Computed values

Task: estimate the DFT-r2SCAN result for Y5Ag4Ga (space group P4/mmm).
Answer: Ga 4p orbital occupancy per atom 2.4 and occupied Ga 4p band centre relative to E_F -1.99 eV

Task: estimate the DFT-r2SCAN result for CeHoEr2N4 (space group P2/m, No. 10).
Answer: m_Ce without the Ho and Er 4f moments 0.46 Bohr magnetons

Q: What does DFT-r2SCAN give for Zr6Ge2Si (space group P-62m, No. 189)?
A: The ΔH_f is -0.79 eV per atom.

Q: What does r2SCAN+rVV10 give for Cs5Sb2Br12 (space group C2/m, No. 12)?
A: The distance between the nearest antimony and bromine atoms is 2.69 Å and the distance between the nearest cesium and bromine atoms is 3.55 Å.

Task: estimate the DFT-r2SCAN result for Sr2Y2Cu2O7 (space group Ima2, No. 46).
Answer: electron effective mass along c 0.71 m_e and electron effective mass m_e* along the b direction 0.71 m_e

Q: What does DFT-r2SCAN give for K2AgRhF6 (space group Fm-3m, No. 225)?
A: The distance between the nearest rhodium and fluorine atoms is 1.99 Å, the distance between the nearest silver and fluorine atoms is 2.31 Å and the distance between the nearest potassium and fluorine atoms is 3.04 Å.

Experiment gives NaNbO3 (Pmc21) a quadrupole coupling of 20.3 MHz (for Nb, for ⁹³Nb, by nuclear magnetic resonance).
Q: What does DFT-r2SCAN give for NaNbO3 (space group R3c)?
A: The magnitude of the Nb quadrupole coupling constant is 23.5 MHz, the frequency of the uppermost Nb NQR line is 3.92 MHz, the zz component of the O electric-field-gradient tensor in its principal axis system is 1.73 ×10²¹ V/m², the O-site field-gradient asymmetry parameter is 0.51, the magnitude of the O quadrupole coupling constant is 1.07 MHz and the frequency of the uppermost O NQR line is 0.306 MHz.

Task: estimate the r2SCAN+U result for FeGa2TeO8 (space group Cmmm).
Answer: density ρ 6.05 g/cm3